{"formula": "TiZn₄Ge₂SiN₈", "sg": "P2₁", "xc": "DFT-HSE06", "calculated bandgap energy [eV]": 3.98}
{"formula": "Nb₉Se₁₆", "sg": "P3̄m1", "xc": "vdW-DF-cx", "formation enthalpy [eV per atom]": -0.91}
{"formula": "Pd₂Zr₃NaN", "sg": "Fd3̄m", "xc": "DFT-PBEsol", "V/N [Å3/atom]": 16.3}
{"formula": "Fe₃TiSi₂", "sg": "P3̄m1", "xc": "DFT-r2SCAN", "V/N [Å3/atom]": 10.9}
{"formula": "Sn₁₀Ga₃Zn₃Ni₈", "sg": "P2", "xc": "DFT-r2SCAN", "V/N [Å3/atom]": 17.4}
{"formula": "Y₂Ca₃GeS₄", "sg": "Cm", "xc": "DFT-r2SCAN", "V/N [Å3/atom]": 23.4}
{"formula": "KRh2GeO6", "sg": "P21/m", "xc": "DFT-r2SCAN", "remark": "the magnetic order is undecided", "magnetization M [μ_B/atom]": 0.00}
{"formula": "Sr₃PI₃", "sg": "I4₁32", "xc": "DFT-HSE06", "formation enthalpy [eV per atom]": -1.74}
{"formula": "ZrOsTe", "sg": "F-43m", "case": "(100) surface", "xc": "DFT-r2SCAN", "surface energy per unit area [J m-2]": 1.78}
{"formula": "ZnSbO₃F", "sg": "P1̄", "xc": "G0W0@r2SCAN", "calculated Eg (G0W0) [eV]": 3.89}
{"formula": "Zn₁₂Sr₅TlO₁₈", "sg": "Pm", "xc": "DFT-HSE06", "magnetization M [μ_B/atom]": 0.00}
{"formula": "Mg32TeSe25S6", "sg": "P-6m2", "xc": "DFT-r2SCAN", "energy relative to competing phases [meV atom⁻¹]": 40}
{"formula": "ordered Ba₀.₂Sr₀.₈Te", "sg": "I4/mmm", "xc": "r2SCAN+rVV10", "calculated bandgap energy [eV]": 1.96}
{"formula": "GeSeS", "sg": "P-1", "xc": "DFT-r2SCAN", "electronic dielectric permittivity εel (r2SCAN meta-GGA)": 5.47}
{"formula": "VScO₃", "sg": "Ibca", "xc": "DFT-r2SCAN", "remark": "the magnetic order is undecided", "magnetization M [μ_B/atom]": 0.40}
{"formula": "ZrSr₂SiO₆", "sg": "Fm3̄m", "case": "Hᵢ", "xc": "DFT-r2SCAN", "E_bind (single H interstitial) [eV]": -3.41, "change in cell volume induced by one extra hydrogen atom [Å³]": 4.1, "H-induced change in net cell magnetic moment (one atom added) [μ_B]": 1}
{"formula": "Ru2AlGe", "sg": "Fm-3m", "xc": "DFT-r2SCAN", "incompressibility [GPa]": 234}
{"formula": "CuBa₁₀B₅N₁₂", "sg": "Imma", "xc": "r2SCAN+rVV10", "magnetization M [μ_B/atom]": 0.00}
{"formula": "Al₃O₄F", "sg": "Cmcm", "xc": "DFT-r2SCAN", "magnetization M [μ_B/atom]": 0.00}
{"formula": "Sn₂TlKO₃", "sg": "R3", "xc": "DFT-r2SCAN", "V/N [Å3/atom]": 23.0}
{"formula": "Pd₂Ni₁₃Ta₅", "sg": "I4/mmm", "xc": "DFT-r2SCAN", "incompressibility [GPa]": 241}
{"formula": "LiTaTeO6", "sg": "R3", "xc": "DFT-r2SCAN", "formation enthalpy [eV per atom]": -2.08}
{"formula": "CdPb₂CaTe₂O₁₂", "sg": "P3̄", "xc": "G0W0@r2SCAN", "calculated Eg (G0W0) [eV]": 3.15}
{"formula": "In2SnO5", "sg": "Cmcm", "xc": "the study of doping limits (r2SCAN, against HSE06's band edges)", "p-type pinning energy relative to the VBM [eV]": 2.10, "n-type doping limit below the conduction band minimum [eV]": -0.91}
{"formula": "BiSiAsO₆", "sg": "P312", "case": "V_O (q = 0), O-rich", "xc": "DFT-r2SCAN", "E_f [eV]": 3.80}
{"formula": "(101̄0) TcMo₃V₄ surface", "sg": "R3̄m", "xc": "DFT-r2SCAN", "surface energy per unit area [J m-2]": 3.22}
{"formula": "Ag3AsS3", "sg": "P213", "xc": "DFT-r2SCAN", "formation enthalpy [eV per atom]": -0.14, "experiment": "Ag3AsS3 (R3c): formation enthalpy -0.1648 eV/atom (powder, 298 K, high-temperature reaction calorimetry)"}
{"formula": "Ga(NH3)(NH2)F2", "sg": "Aem2", "xc": "DFT-HSE06", "calculated bandgap energy [eV]": 5.62}
{"formula": "AlIrY", "sg": "Pnma", "xc": "revTPSS", "magnetization M [μ_B/atom]": 0.00}
{"formula": "Pb₁₂IrBa₄", "sg": "Im3̄m", "xc": "DFT-PBEsol", "formation enthalpy [eV per atom]": -0.34}
{"formula": "BaBiO3", "sg": "P-1", "xc": "DFT-r2SCAN", "modulus of rigidity (G) [GPa]": 41, "Young modulus [GPa]": 105}
{"formula": "(210) orthorhombic NiTiSi surface", "case": "slab: large", "xc": "RPBE", "DFT (RPBE) adsorption energy for H* [eV]": -0.73}